| formula | space group | case | experiment | theory | remark | result |
|---|---|---|---|---|---|---|
| Cs2AgAlI6 (cesium silver aluminum iodide) | No. 225 | - | - | r²SCAN+rVV10, averaged at 300 K | - | direction-averaged hole mass 1.22 m_0 |
| RbBSe2 | No. 15 | - | - | r²SCAN+rVV10 | - | density ρ 4.01 g/cm^3; energy relative to competing phases 30 meV per atom; cohesive energy of the solid 3.88 eV/atom |
| LiMg2In | P4/mmm | - | - | r2SCAN meta-GGA | - | magnetization M 0.00 μB per atom |
| CrSe (chromium selenide) | No. 66 | - | CrSe (P63/mmc): volume = 17.69 Å³/atom (diffraction) | r²SCAN+rVV10 | - | volume per atom 22.1 Å3/atom |
| SrAgSb (strontium silver antimonide) | No. 194 | - | volume = 27.93 Å³/atom (diffraction) | r2SCAN meta-GGA | - | volume per atom 28.6 Å3/atom |
| Nb2Se (niobium selenide) | No. 129 | - | - | r2SCAN meta-GGA | - | density ρ 7.48 g/cm^3; energy relative to competing phases -20 meV per atom; cohesive energy of the solid 5.75 eV/atom; D(E_F) 0.65 per eV per atom |
| SrPo6Te2 | No. 129 | - | - | r²SCAN, from the optical spectrum | - | ω_p,intra 7.32 eV |
| KMg(CO3)F | No. 174 | - | - | r²SCAN, for one domain at 0 K | - | abs(d_33) 0.0 pC/N |
| Rb3TbCl6 (rubidium terbium chloride) | No. 146 | - | - | HSE06 hybrid DFT | 4f levels left out | calculated E_gap 6.54 eV |
| Ca3Y2Ti3O12 | Ia-3d | temperature: 300 | - | r2SCAN meta-GGA | - | highest principal lattice thermal conductivity (LTC) at room temperature from an r2SCAN phonon BTE calculation 2.19 W/(m K); mean κ_lat at room temperature with no phonon–isotope scattering (r2SCAN phonon BTE) 2.22 W/(m K); four-phonon contribution to the total scattering rate of heat-carrying phonons at room temperature (BTE, r2SCAN) 8 %; Λ_50 at room temperature (phonon BTE, r2SCAN) 13.0 nm; lattice thermal conductivity along the a axis at room temperature from the Boltzmann transport equation with r2SCAN 2.19 W/(m K); r2SCAN lattice thermal conductivity κ_L in the b direction at room temperature from the phonon Boltzmann equation 2.19 W/(m K) |
| Y-Fe-Ir compound YFeIr | No. 74 | - | - | r2SCAN meta-GGA | - | magnetization M 0.89 μB per atom |
| Ca2Pd3Si (calcium palladium silicide) | No. 166 | - | - | r2SCAN meta-GGA | - | density ρ 6.51 g/cm^3; energy relative to competing phases -17 meV per atom; cohesive energy of the solid 4.35 eV/atom; D(E_F) 0.24 per eV per atom |
| Cs-Au-Zn compound CsAu3Zn4 | No. 123 | - | - | r2SCAN meta-GGA | - | magnetization M 0.00 μB per atom |
| HgGeTe5 | No. 82 | - | - | r²SCAN+rVV10 | - | static dielectric constant ε_0 33.6 |
| LuPt2In | Fm-3m | - | - | r2SCAN meta-GGA | - | formation enthalpy -1.02 eV/atom |
| ordered Sn0.5Ge0.5F2 | No. 4 | - | - | DD-r²SCANH with spin-orbit coupling | - | calculated E_gap 5.96 eV |
| HeCa2Si | No. 225 | - | - | HSE06 hybrid DFT | - | formation enthalpy -0.25 eV/atom |
| MgSc2O4 (magnesium scandium oxide) | No. 62 | - | - | r2SCAN meta-GGA | - | magnetization M 0.00 μB per atom |
| SrGeO3 | No. 221 | - | - | r²SCAN with independent particles and r²SCAN's gap | - | IPA optical dielectric constant 4.26; polarization anisotropy of the absorption onset 0.00 eV |
| K2TaMo5S6 (potassium tantalum molybdenum sulfide) | No. 6 | - | - | r²SCAN+rVV10 | - | formation enthalpy -0.93 eV/atom |
| Na16In4S7 | Cmmm | - | - | r²SCAN+rVV10 | - | magnetization M 0.00 μB per atom |
| Cu2NbOCl4 | C2/m | - | - | r²SCAN+D4 | - | formation enthalpy -1.30 eV/atom |
| NaH (sodium hydride) | No. 216 | - | - | HSE06 hybrid DFT | - | calculated E_gap 4.62 eV |
| Rb7CaLu6F27 (rubidium calcium lutetium fluoride) | No. 146 | - | - | r2SCAN meta-GGA | - | density ρ 5.19 g/cm^3; energy relative to competing phases 76 meV per atom; cohesive energy of the solid 5.24 eV/atom |